crystal & space group & system & method & result & experiment \\
\hline
Cu2CsCl2I & P2_1/m & (100)-oriented surface, thickness t = 21.2 Å & DFT-HSE06 & calculated direct band gap 3.479 eV & - \\
CuKSe & P6_3/mmc & - & DFT-HSE06 & cell length a 4.199 angstrom; c lattice constant 9.690 angstrom; theoretical density 4.076 g cm⁻³; average nearest-neighbor distance ⟨d_NN⟩ 2.759 angstrom; separation of the closest pair of atoms 2.424 angstrom & a = 4.18, c = 9.54 Å (diffraction) \\